r2SCAN+rVV10 run on AgNi₂Sn (Ama2, orthorhombic) (remark: doubtful: it includes the strain energy of another functional's geometry) finished: formation energy = 0.1 eV per atom
DFT (LDA) run on C₂GaW₃ (P6₃/mmc, hexagonal) finished: density of states within about 0.4 eV of the Fermi level = 0.603 states/eV per atom
M08-HX run on S₂Sb (C2/m, monoclinic) finished: theoretical band gap = 3.6 eV
DFT (PBEsol) run on InGaAs2 (P3m1), +2.4% biaxial strain in the (10-10) plane finished: theoretical band gap = 0.0 eV; vs lab value: Ga0.5In0.5As (alloy, F-43m): band gap = 0.72 eV (polycrystal, 300 K, direct, n = 5e16 to 2.5e18 cm-3, photoconductivity)
DFT (r2SCAN) run on Sn₂V (Fddd, orthorhombic) finished: volume = 20 Å³ per atom; vs lab value: volume = 20.24 Å³/atom (diffraction)
PET-MAD-S 1.6 (machine-learned potential) run on BeCd₄MgS₆ (Cm, monoclinic) finished: formation energy = -1.0 eV per atom
r2SCAN+D3(BJ) run on CuC2N3 (Cmcm), +2% uniaxial strain along [001], other dimensions held (remark: doubtful: it relaxed to a cell whose proportions differ from the given one's by over 8%) finished: theoretical smallest direct gap = 2.446 eV
DFT (PBEsol) run on HgBiP (R3m) finished: formation energy = 0.2 eV per atom
DFT (r2SCAN) run on Rb2HCl (P4/mmm) finished: theoretical band gap = 3.8 eV
hybrid DFT (HSE06) run on Hf₂S₂Se₄Ta (P3m1, trigonal) finished: density of states within about 0.2 eV of the Fermi level = 0.211 states/eV per atom
LAK run on CoTa₂ (I4/mcm, tetragonal), uniaxially strained by +3% along [110] (remark: doubtful: the average over energy may be far from the value at the Fermi level itself, and can even change the other way) finished: density of states within about 0.2 eV of the Fermi level = 0.840 states/eV per atom
PET-OMAD-S (machine-learned potential) run on epsilon-Cu3Sn (Pmmn), +1.2% uniaxial strain along [010] finished: volume = 14 Å³ per atom; vs lab value: unstrained Cu3Sn (Pmmn): volume = 14.05 Å³/atom (diffraction)
MACE-MPA-0 (machine-learned potential) run on Mn3CoSn4 (P4/mmm) (remark: doubtful: it relaxed to a cell whose proportions differ from the given one's by over 8%) finished: formation energy = 0.2 eV per atom
DFT (PBEsol) run on CdF₄Pb (P4/mmm, tetragonal), P = 10 GPa finished: hole mass (harmonic mean over directions) = 2.094 m_e
DFT (PBEsol) run on Ba₂CaN₂ (I4/mmm, tetragonal) finished: formation energy = -0.4 eV per atom
DFT (r2SCAN) run on AuF, sheet, on the lattice of TlF finished: ionization energy = 7.3 eV
PET-OMat-S (machine-learned potential) run on Sc5Ta4S (I4/mmm) finished: elastic constant C44 = 38.78 GPa, Poisson's ratio (Hill average) = 0.265, longitudinal speed of sound in a polycrystal = 4.217 km/s, transverse speed of sound in a polycrystal = 2.384 km/s, elastic Debye temperature = 285.6 K
r2SCAN+rVV10 run on Sc3CoGa3Ge2 (P-62m), +0.75% uniaxial strain along [1-100] finished: volume = 17 Å³ per atom
DFT (PBEsol) run on Si3Ge5 (R3m) finished: electron effective mass = 0.27 electron masses
DFT (LDA) run on C₈H₈Br₄ (P2₁/c, monoclinic) finished: theoretical band gap = 3.3 eV
DFT (PBEsol) run on Al₂Co₄IrNi (Cmmm, orthorhombic) finished: volume = 11 Å³ per atom
WC run on monoclinic indium tantalate, -2% biaxial strain parallel to (010) finished: theoretical smallest direct gap = 3.883 eV
DFT (r2SCAN) run on HgPb₂S₄Sn (P2/m, monoclinic) finished: mean distance from the S site to its 6 nearest neighbours = 2.911 Å
DFT (LDA) run on YBi (Pm-3m) finished: density of states within about 0.2 eV of the Fermi level = 1.085 states/eV per atom
DFT (r2SCAN) run on AgHgLa₂ (Fm-3m, cubic) finished: volume = 29 Å³ per atom
WC run on FeCoSi (P63/mmc), on the lattice of FeCoGa finished: theoretical band gap = 0.0 eV
BEEF-vdW run on LuOPV (Pmma, orthorhombic) finished: largest spin moment on one atom = 2.205 μB
hybrid DFT (HSE06) run on CGaNbZr (P-6m2, hexagonal), P-6m2 ordered phase, 0% dissimilar pairs finished: theoretical band gap = 0.0 eV
TM run on In₂S₂Te (Immm, orthorhombic), same cell size and shape as Sc₂S₂Te finished: theoretical band gap = 0.0 eV
DFT (PBEsol) run on Sb2Te2Se (Immm) finished: volume = 30 Å³ per atom; vs lab value: Sb2Te2Se (R-3m): volume = 30.32 Å³/atom (302 K, diffraction)
revPBE0 run on CaFeH₆Sr (F-43m, cubic) finished: theoretical band gap = 4.7 eV
r2SCAN+rVV10 run on C₂N₂Te (Cmce, orthorhombic) finished: theoretical smallest direct gap = 3.455 eV